revTPSS gives CaPdH6 in R-3m a volume of 9.0 Å³ per atom.
SCAN+rVV10 gives monoclinic ordered Rb0.5K0.5O in C2/c a volume of 20.1 Å³ per atom.
MACE-MPA-0 (machine-learned potential) gives trigonal ordered Hf0.75Ti0.25P in P3m1 a volume of 17.3 Å³ per atom.
r2SCAN predicts that 2H-Ag (-2% biaxial strain parallel to (11-20)) has a volume of 17.1 Å³ per atom. In the lab, unstrained Ag (P63/mmc) shows a volume of 17.81 Å³/atom (diffraction).